{"compound": "rhombohedral perovskite cesium germanium triiodide", "method": "HSE06+D3", "computed least direct gap [eV]": 0.89, "observed": "band gap 1.51 eV (20 K, band-edge photoluminescence peak)"}
{"compound": "monoclinic Cs₂SnP₂Se₆", "space_group": "P2₁/c, monoclinic", "system": "geometry optimized at the r²SCAN+rVV10 level", "method": "LC-ωPBE", "computed least direct gap [eV]": 7.42, "observed": "band gap 2.06 eV (monoclinic)"}
{"compound": "hexagonal Fe₂BP₃O₁₂", "space_group": "P6₃/m, hexagonal", "method": "revPBE", "computed least direct gap [eV]": 1.45}
{"compound": "monoclinic Na₂CdSnS₄ (sodium cadmium tin sulfide)", "space_group": "C2, monoclinic", "system": "geometry optimized at the r²SCAN+rVV10 level", "method": "DD-RSH-CAM with spin-orbit coupling", "computed least direct gap [eV]": 3.92}
{"compound": "cubic Ba₂ZnWO₆ (barium zinc tungstate)", "space_group": "Fm3̄m, cubic", "system": "based on the r2SCAN crystal structure", "method": "B3LYP", "computed least direct gap [eV]": 4.92}
{"compound": "SrHfO3", "space_group": "Pnma", "system": "on the r2SCAN structure", "method": "G0W0 from PBE", "computed least direct gap [eV]": 6.28, "observed": "SrHfO3 (Pnma): band gap 6.1 eV (film, spectroscopic ellipsometry)"}
{"compound": "Cs3As", "space_group": "P63cm", "method": "HSE06+D3", "computed least direct gap [eV]": 0.78}
{"compound": "orthorhombic CaNb₂O₆ (calcium metaniobate)", "space_group": "Pbcn, orthorhombic", "system": "based on the r2SCAN crystal structure", "method": "DD-RSH-CAM with spin-orbit coupling", "computed least direct gap [eV]": 6.64}
{"compound": "Cu3SbSe4", "space_group": "I-42m", "method": "HSE06", "computed least direct gap [eV]": 0.28, "observed": "band gap 0.3 eV (polycrystal, Goldsmid-Sharp thermal gap from the measured Seebeck maximum)"}
{"compound": "HoN", "space_group": "Fm-3m", "system": "on the r2SCAN structure", "method": "B3LYP", "remark": "4f levels left out", "computed least direct gap [eV]": 1.79, "observed": "HoN (Fm-3m): smallest direct gap 1.48 eV (film, optical spectroscopy)"}
{"compound": "Pb7O4(BO3)Br3", "space_group": "C2/c", "method": "HSE06+D3", "computed least direct gap [eV]": 2.73}
{"compound": "orthorhombic TlPbI₃ (thallium lead iodide)", "space_group": "Cmcm, orthorhombic", "system": "geometry optimized at the r²SCAN+rVV10 level", "method": "HSE06 with spin-orbit coupling", "computed least direct gap [eV]": 1.97, "observed": "band gap 2.3 eV"}
{"compound": "livingstonite HgSb₄S₈", "system": "geometry optimized at the r²SCAN+rVV10 level", "method": "G0W0 from r2SCAN", "computed least direct gap [eV]": 1.92}
{"compound": "ε-FeSi", "space_group": "P213", "method": "optB86b-vdW", "computed least direct gap [eV]": 0.18, "observed": "smallest direct gap 0.07 eV (cubic FeSi (B20), single crystal, 7 K, spectroscopic ellipsometry)"}
{"compound": "rock-salt SrS", "space_group": "Fm-3m", "method": "r2SCAN0", "computed least direct gap [eV]": 4.95, "observed": "smallest direct gap 4.83 eV (NaCl structure, 2 K, at X)"}
{"compound": "hexagonal YAlO3", "space_group": "P63/mmc", "system": "on the r2SCAN structure", "method": "PBE0", "computed least direct gap [eV]": 6.43}
{"compound": "tetragonal erbium orthophosphate", "method": "HSE06", "remark": "4f levels left out", "computed least direct gap [eV]": 8.08}
{"compound": "hexagonal lanthanum oxysulfide", "space_group": "P3̄m1, trigonal", "method": "AM05", "computed least direct gap [eV]": 3.22}
{"compound": "FeSi-type osmium monosilicide", "space_group": "P2₁3, cubic", "method": "HSE06+D3", "computed least direct gap [eV]": 1.22, "observed": "band gap 0.34 eV (cubic FeSi type, 300 K)"}
{"compound": "trigonal Ca-Mg-Bi compound CaMg₂Bi₂", "space_group": "P3̄m1, trigonal", "system": "geometry optimized at the r²SCAN+rVV10 level", "method": "G0W0 from PBE", "computed least direct gap [eV]": 1.17}
{"compound": "orthorhombic CsSc(SeO₃)₂", "space_group": "Pnma, orthorhombic", "system": "based on the r2SCAN crystal structure", "method": "G0W0 from HSE06", "computed least direct gap [eV]": 7.59, "observed": "optical gap 5.2 eV (298 K, UV-vis diffuse reflectance)"}
{"compound": "Zn2In2S5", "space_group": "R3m", "system": "on the r2SCAN+rVV10 structure", "method": "HSE06", "computed least direct gap [eV]": 0.86, "observed": "band gap 2.65 eV (IIIa, 77 K, direct, E perpendicular to c, reflection)"}
{"compound": "manganese(II) titanate-I", "system": "DFT+U geometry obtained with the r2SCAN functional", "method": "G0W0 from r2SCAN", "computed least direct gap [eV]": 3.36}
{"compound": "orthorhombic RbCu₂VS₄ (rubidium copper vanadium sulfide)", "space_group": "Ama2, orthorhombic", "method": "PBE+D3", "computed least direct gap [eV]": 1.22, "observed": "band gap 1.45 eV (optical measurement)"}